According to MACE-MPA-0+D3(BJ) (machine-learned potential), SiCO4 (Cmmm) has a mean atomic volume of 8.3 Å³/atom. At the PET-OMat-S (machine-learned potential) level, ordered Ge1.5Si1.5N4 (P-6) (uniaxial [0001] strain of +1%) shows a mean atomic volume of 11.7 Å³/atom. According to PBEsol, parascandolaite (MgKF3) (uniaxial [110] strain of +3%) has a mean atomic volume of 12.9 Å³/atom. Measurements on unstrained MgKF3 (Pm-3m) find a volume of 12.70 Å³/atom (diffraction). At the AM05 level, ZnIn2 (I4/mcm) (+0.8% uniaxial strain along [001]) shows a mean atomic volume of 21.7 Å³/atom.